Computed values

According to HISS, TaNi6Sn (P4/mmm) (+2% biaxial strain in the (110) plane) (remark: without LO-TO splitting) has a highest Γ-point phonon frequency of 263 1/cm.
At the DFT (r2SCAN) level, C1 Ti3 Zn1 (Pm-3m) (remark: without LO-TO splitting) shows a highest Γ-point phonon frequency of 710 1/cm.
According to DFT-PBEsol, ordered GaP0.5Sb0.5 (R3m) (remark: without LO-TO splitting) has a highest Γ-point phonon frequency of 351 1/cm.
At the PBEsol+D3(BJ) level, CO2 (carbon dioxide) (R-3m) (at p = 1.5 GPa) (remark: without LO-TO splitting) shows a highest Γ-point phonon frequency of 2309 1/cm. In the lab, CO2 (alpha-CO2 (cubic), Pa-3) shows a highest zone-centre phonon of 2344 cm⁻¹ (film, 65 K, infrared transmission spectroscopy).
According to HSE12, Co1 Nb1 Pd1 Si2 (I-4m2) (remark: doubtful; without LO-TO splitting) has a highest Γ-point phonon frequency of 560 1/cm.
At the PET-OMat-S (machine-learned potential) level, P1 Pd1 Y1 (P6_3/mmc) ((0001) plane strained biaxially by +3%) (remark: without LO-TO splitting) shows a highest Γ-point phonon frequency of 259 1/cm.
According to PET-MAD-S 1.6 (machine-learned potential), As1 Ga1 P1 Sb1 (R3m) (remark: without LO-TO splitting) has a highest Γ-point phonon frequency of 387 1/cm.
At the DFT-PBEsol level, Br1 I2 Rb3 (P-3m1) (remark: without LO-TO splitting) shows a highest Γ-point phonon frequency of 98 1/cm.
At the SevenNet-l3i5 (machine-learned potential) level, LiRbK2OI2 (I4mm) (remark: without LO-TO splitting) shows a highest Γ-point phonon frequency of 699 1/cm.
According to DFT-PBEsol, WCdInF6 (P312) (remark: doubtful: the cells may be in different spin or electronic states, so their differences needn't come from the stated change; without LO-TO splitting) has a highest Γ-point phonon frequency of 603 1/cm.
According to DFT (LDA), ordered Ga0.8In0.2As (I-4m2) (remark: without LO-TO splitting) has a highest Γ-point phonon frequency of 276 1/cm.
At the optB88-vdW level, Ge1 Sn1 Sr2 Zn2 (P-6m2) (remark: without LO-TO splitting) shows a highest Γ-point phonon frequency of 209 1/cm.
According to PET-OMat-S (machine-learned potential), Ca1 Ga3 Ge1 (Cm) (remark: without LO-TO splitting) has a highest Γ-point phonon frequency of 216 1/cm.
At the PET-OMat-S (machine-learned potential) level, HfWCu4 (F-43m) (remark: without LO-TO splitting) shows a highest Γ-point phonon frequency of 333 1/cm.
According to PET-OMat-S (machine-learned potential), C1 Mo2 N2 Ta1 (Cm) (remark: without LO-TO splitting) has a highest Γ-point phonon frequency of 671 1/cm.
According to PET-OMat-S (machine-learned potential), C1 Ge3 (P-4m2) (remark: without LO-TO splitting) has a highest Γ-point phonon frequency of 533 1/cm.